Al₂Ag₂SeS₃ (space group C2); HSE06; theoretical band gap 2.90 eV
In₇AsP₆ (space group Cmc2₁); r2SCAN+rVV10; theoretical band gap 0.93 eV
InTe (space group P-6m2); an optimally tuned hybrid with spin-orbit coupling; theoretical band gap 1.14 eV; vs experiment: InTe (I4/mcm): band gap 0.22 eV (polycrystal, optical absorption)
NiPt6Zn2 (space group C2/m); r2SCAN; theoretical band gap 0.00 eV
Ca5LaCu16Al7 (space group I4mm); r2SCAN; theoretical band gap 0.00 eV